DFT results

We ran SevenNet-l3i5 (machine-learned potential) on Zn4HgMgO6 [Cm] and found that its v_t (polycrystal) is 2.226 km/s and its θ_D from elastic constants is 315.9 K.

We ran HSE06@PBE on α-quartz-type beryllium difluoride and found that its computed E_g^dir is 10.99 eV.

We ran MACE-MPA-0 (machine-learned potential) on TiGe3As4O2 [P1] and found that its polycrystalline shear modulus in the Voigt-Reuss-Hill approximation is 14.83 GPa, its Hill-averaged Young's modulus is 36.54 GPa, its maximum zone-centre phonon frequency ω_max of the modelled cell is 680.6 cm⁻¹, its VRH Poisson's ratio is 0.232, its longitudinal wave velocity of the polycrystalline aggregate is 3.171 km/s and its v_t (polycrystal) is 1.873 km/s.

When a 2D sheet of TiZrSe2Te2 [Pm] (thickness of 2 layers) is calculated with optB88-vdW (remark: doubtful), the work function is 5.1 eV.

When the (110) chalcopyrite-type zinc silicon diphosphide surface (thickness t = 17.2 Å) is calculated with PW91, the electron affinity is 4.6 eV.

When PbCs2GeI6 [Pmc21] is calculated with SevenNet-0 (machine-learned potential), the formation energy per atom is -1.1 eV atom⁻¹.

When ordered PdTe0.25Se1.75 [R3] is calculated with PBEsol, the volume is 20 Å3/atom.

When CdZnGeSiO6 [R3] is calculated with SevenNet-0 (machine-learned potential), the polycrystalline shear modulus in the Voigt-Reuss-Hill approximation is 44.65 GPa, the Hill-averaged Young's modulus is 118.9 GPa, the c11 is 298.1 GPa, the c12 is 134.2 GPa, the c13 is 49.88 GPa and the c33 is 127.9 GPa.

When In2MgSb [Cm] is calculated with PBE+D3(BJ), the D(E) averaged from about 0.2 eV below to about 0.2 eV above E_F is 0.318 states/eV per atom and the mean Fermi velocity ⟨v_F⟩ is 8.256 10⁵ m/s.

We ran TPSS on As replacing C in Si7C [R3] (1 in every 4 substituted) and found that its D(E) averaged from about 0.4 eV below to about 0.4 eV above E_F is 0.184 states/eV per atom.

When PbGeBr2I2 [P2/m] is calculated with HSE03, the computed E_g^dir is 2.437 eV.

When the (110) chalcopyrite silver gallium disulfide surface (thickness t = 6.0 Å) is calculated with PBEsol, the electron affinity is 4.3 eV.

We ran PBE+D3(BJ) on a sheet of Bi2Te2S [R-3m] (3 layers) and found that its computed band gap E_g is 0.4 eV. When bulk Bi2Te2S (R-3m) is measured, the band gap is 0.22 eV (polycrystal, from the Seebeck coefficient against temperature).

We ran PBEsol on BST 50/50 (BaSrTi2O6) [Fm-3m] and found that its volume is 12 Å3/atom.

When Ce replacing Si (site 2 of 2) in alpha-trisilicon tetranitride [P31c] (1 in every 12 substituted) is calculated with PBE, the unit-cell parameter a is 8.003 Å, the c is 5.700 Å, the mean dopant-site bond length (CN = 4) is 2.162 Å and the change in cell volume per atom is 6.376 %.

When a film with its surfaces parallel to the (110) planes of iron monoaluminide (FeAl) (roughly 8 Å in thickness, outermost Al sites occupied by Rh) is calculated with r2SCAN, the work function is 4.6 eV.

When the (001) beta-molybdenum monoboride surface (thickness t = 9.2 Å) is calculated with LDA, the γ_surf is 4.1 J/m².

We ran MS2 on S substituting for P in Al2PAs [R3m] (1 in 7) (remark: doubtful: it includes the strain energy of another functional's geometry) and found that its substitution energy E_sub is 0.6 eV.

When thortveitite-type cadmium pyrovanadate is calculated with PBEsol, the computed E_g^dir is 2.608 eV.

We ran PBEsol on ScGaP2O8 [P-4] and found that its polycrystalline shear modulus in the Voigt-Reuss-Hill approximation is 12.34 GPa, its Hill-averaged Young's modulus is 29.66 GPa, its maximum zone-centre phonon frequency ω_max of the modelled cell is 1152 cm⁻¹, its VRH Poisson's ratio is 0.202, its longitudinal wave velocity of the polycrystalline aggregate is 3.672 km/s and its v_t (polycrystal) is 2.244 km/s.

We ran PBEsol on Ta3CN2 [R32] and found that its D(E) averaged from about 0.4 eV below to about 0.4 eV above E_F is 0.425 states/eV per atom.

When a 2D sheet of Ga5InSe6 is calculated with PBE+D3(BJ) (remark: doubtful), the electron affinity is 3.8 eV.

We ran PBEsol on a neutral As vacancy (next to 1 Al and 3 In) in AlGaIn3As5 [Cm] (30-atom simulation cell, with respect to the elemental phases) (remark: doubtful) and found that its formation enthalpy is 2.2 eV.

When neutral antisite Li on the S sublattice in dilithium sulfide (Li2S) [Immm] (24-atom supercell at +3.6% equibiaxial strain parallel to (110), Li-rich growth conditions) is calculated with PBE, the formation enthalpy is 2.3 eV.

We ran PBEsol on the (010) ordered CdS0.5Se0.5 surface [Pmc21] (thickness t = 14.6 Å) and found that its γ_surf is 0.3 J/m².

When Ba6SiGeO10 [I-42m] is calculated with LDA, the electron effective mass m* is 0.44 mₑ.

We ran PET-OMat-S (machine-learned potential) on a neutral native Se interstitial in chalcopyrite silver aluminium diselenide (32-atom simulation cell, with respect to the elemental phases) and found that its formation enthalpy is 1.6 eV.

When the (11-20) PbCdSTe surface [R3m] (thickness t = 8.4 Å) is calculated with TPSS, the ionization potential (IP) is 4.9 eV.

When a sheet of InGaSeTe [P3m1] (2 layers) is calculated with PBE+D3 (remark: doubtful), the electron affinity is 4.1 eV.

We ran HSE06 on the (110) half-Heusler SnAuY surface (thickness t = 11.7 Å) and found that its work function is 3.9 eV.

We ran PBEsol on the (001) C49 zirconium disilicide surface (thickness t = 7.3 Å) and found that its mean distance to the closest neighbouring atom is 2.512 Å, its extent of the slab's atomic coordinates along the surface normal is 5.699 Å and its separation of the closest pair of atoms is 2.384 Å.

We ran r2SCAN on the (0001) Cu3InO2 surface [R-3m] (thickness t = 9.7 Å) and found that its ionization potential (IP) is 4.5 eV.